Computed values

According to DFT (PBEsol), InAl4N5 (I-4) has a directionally averaged long-wavelength refractive index of 2.276 and a double refraction (n_e − n_o) of 0.004. Experimentally, Al0.8In0.2N (alloy, P63mc) has a size of the birefringence of 0.068 (film, at 413 nm, optically positive, spectroscopic ellipsometry).

At the r2SCAN meta-GGA level, tetragonal Ge2 Mg1 Sc1 (P4/mmm, No. 123) shows a volume per atom of 18.4 Å³ per atom.

According to rVV10, trigonal Bi2 F2 S1 Te1 (P3m1, No. 156) (remark: without LO-TO splitting) has a highest Γ-point phonon frequency of 252 cm-1.

According to HISS, rhombohedral B6 Nb2 W1 (R-3m, No. 166) has a B_0 of 318 GPa.